Calculated properties

| crystal | space group | case | functional | remark | result | lab value |
|---|---|---|---|---|---|---|
| (100) ThCr2Si2-type BaFe2As2 surface | - | 5.9 Å slab | r2SCAN+rVV10 | doubtful | vacuum work function 3.29 eV | BaFe2As2 (122-type iron arsenide, I4/mmm): work function = 1.8 eV ((001) face, photoemission spectroscopy) |
| HfZrTi2O8 | P1 | - | PBEsol | - | volume per atom 10.8 Å^3/atom | - |
| MgPbO2 | P4mm | atomically thin sheet, 2-layer slab | LDA | doubtful | valence band maximum below the vacuum level 4.86 eV | - |
| HfO2 | Pbca | Zr substituting for Hf, 12.5% Zr | r²SCAN | - | lattice parameter a 5.168 Å; unit cell dimension b 5.297 Å; lattice constant c 10.15 Å; mean dopant–neighbour distance over the 7 closest atoms 2.157 Å; relative change in mean atomic volume 0.284 % | - |
| (110) NaCl-type LiI surface | - | 10.5 Å slab | LDA | - | computed minimum vertical band gap 3.439 eV | bulk LiI (rock salt, Fm-3m): band gap = 6.1 eV (mostly low-temperature values) |
| Mg2SiO4 | P-3m1 | substitutional F impurity at the O site (FO) (site 1 of 2), 1/24 substitution | PBE | - | total spin moment ms of the cell 1 μB; maximum local spin moment 1.018 μB | - |
| Sn3GeS6Se2 | C2/m | - | PBE | - | conduction-band effective mass 0.48 m0 | - |
| (110) Ge-IV surface | - | 7.3 Å thick hydrogen-passivated film | PBE | - | computed band-gap energy 0.63 eV | - |